DFT results

formula & space group & system & theory & remark & highest zone-center phonon [cm-1] & expt. \\
\hline
SnO & Pmn2$_{1}$ & (010)-plane biaxial strain: +2.4%, cell clamped out of plane & rVV10 & without LO-TO splitting & 472 & - \\
ordered Al$_{0.5}$Ga$_{0.5}$N & P4/mmm & uniaxial strain ∥ [110]: -0.5% & PBEsol & without LO-TO splitting & 640 & - \\
rutile SnO2 & P42/mnm & - & LDA & without LO-TO splitting & 755 & highest zone-centre phonon = 773 cm⁻¹ (rutile (cassiterite), Raman) \\
NaMgAlS$_{3}$ & C2/c & - & MACE-MPA-0 (machine-learned potential) & without LO-TO splitting & 522 & - \\
elpasolite K$_{2}$NaFeF$_{6}$ & - & - & MACE-MPA-0 (machine-learned potential) & without LO-TO splitting & 474 & - \\
Ga$_{2}$CS & P3m1 & - & PBEsol & without LO-TO splitting & 638 & - \\
ordered Cd$_{0.5}$Zn$_{0.5}$Se$_{0.5}$Te$_{0.5}$ & P3m1 & uniaxial strain ∥ [11-20]: +0.8% & PET-OMAD-S (machine-learned potential) & without LO-TO splitting & 183 & - \\
Fe3Co5 & Pmm2 & - & EAM (force field) & without LO-TO splitting & 325 & - \\
LaZrC$_{4}$ & C2/m & - & SevenNet-0 (machine-learned potential) & doubtful: it relaxed to a cell whose proportions differ from the given one's by over 8%; without LO-TO splitting & 1587 & - \\
stannite Cu$_{2}$ZnGeTe$_{4}$ & - & uniaxial strain ∥ [001]: -1.5% & PET-OMat-S (machine-learned potential) & without LO-TO splitting & 213 & - \\
Lu2ScAl9 & P-3m1 & - & PET-MAD-S 1.6 (machine-learned potential) & without LO-TO splitting & 302 & - \\
CdPbSeTe & P3m1 & - & PET-OMat-S (machine-learned potential) & without LO-TO splitting & 152 & - \\
B2 HfOs & - & (111) biaxial strain, ε = +2% & MACE-MPA-0 (machine-learned potential) & without LO-TO splitting & 142 & - \\
Al2NP & P3m1 & - & PET-MAD-S 1.6 (machine-learned potential) & without LO-TO splitting & 667 & - \\
ordered BaZr$_{0.5}$Ti$_{0.5}$O$_{3}$ & Fm-3m & (001) biaxial strain, ε = -1% & r²SCAN & without LO-TO splitting & 798 & - \\
PbFCl-type ZrOS & - & uniaxial strain ∥ [110]: -1% & PBEsol & without LO-TO splitting & 583 & - \\